| compound | space group | case | expt. | functional | remark | result |
|---|---|---|---|---|---|---|
| In$_{3}$GaSe$_{2}$S$_{2}$ | R3m | +0.8% biaxial strain in the (0001) plane | - | rev-vdW-DF2 | doubtful: the gap is so narrow that the bands may be inverted | hole effective mass (harmonic mean over directions) 0.240 m_e |
| Gd$_{2}$SSe$_{2}$ | P$\bar{6}$m2 | - | - | rSCAN | - | hole effective mass (harmonic mean over directions) 0.267 m_e; highest spin magnetic moment among all atomic sites 6.790 μ_B |
| Na$_{3}$VO$_{4}$ | I$\bar{4}$2m | on the lattice of Ag3VO4 | - | r2SCAN | doubtful | hole effective mass (harmonic mean over directions) 5.596 m_e |
| GeSi$_{3}$O$_{8}$ | P2/m | +2% biaxial strain in the (010) plane, other dimensions held | - | PBEsol | - | hole effective mass (harmonic mean over directions) 1.306 m_e; strain-induced change in total energy 10.82 meV/atom; avg. in-plane stress (+ = tension) 9.856 GPa |
| ordered CdTe0.25Se0.25S0.5 | Cm, No. 8 | - | - | PW91 | - | hole effective mass (harmonic mean over directions) 0.208 m_e |
| Sc$_{2}$GeSiO$_{7}$ | Cm | - | - | WC | doubtful | hole effective mass (harmonic mean over directions) 3.040 m_e |
| Cu$_{2}$ScGaO$_{4}$ | P$\bar{3}$m1 | - | - | PBE | doubtful | hole effective mass (harmonic mean over directions) 2.002 m_e |
| HfZrSi2O8 | C222 | on the lattice of HfZrTi2O8 | - | PBEsol | doubtful | hole effective mass (harmonic mean over directions) 6.936 m_e |
| BiPSeTe$_{2}$ | - | two-dimensional structure | - | revPBE | - | hole effective mass (harmonic mean over directions) 0.323 m_e |
| MgCdZn$_{2}$O$_{4}$ | Amm2 | +2.4% biaxial strain in the (001) plane, other dimensions held | - | PBEsol+D3(BJ) | - | hole effective mass (harmonic mean over directions) 0.448 m_e |
| 3R-MoS$_{2}$ | R3m | +0.75% shear strain between [0001] and [11-20] | unstrained MoS2 (2H, P63/mmc): hole mass 0.8 m_e (in the basal plane, 20 K, ARPES) | GLLB-SC | - | hole effective mass (harmonic mean over directions) 0.704 m_e |
| NaCuClBr | R3m | - | - | PBE | doubtful | hole effective mass (harmonic mean over directions) 1.281 m_e |
| RuIn3 | P42/mnm | - | - | r2SCAN | - | hole effective mass (harmonic mean over directions) 0.345 m_e |
| rock-salt CaS | Fm$\bar{3}$m | - | - | PBE | - | hole effective mass (harmonic mean over directions) 0.506 m_e |
| As4Se4BrClI2 | - | sheet, +2.25% uniaxial strain along a shortest lattice vector, other dimensions held | - | PBE | - | hole effective mass (harmonic mean over directions) 1.124 m_e |
| HfSnGe$_{2}$O$_{8}$ | I$\bar{4}$ | +1.6% uniaxial strain along [001] | - | PW91 | doubtful | hole effective mass (harmonic mean over directions) 1.189 m_e |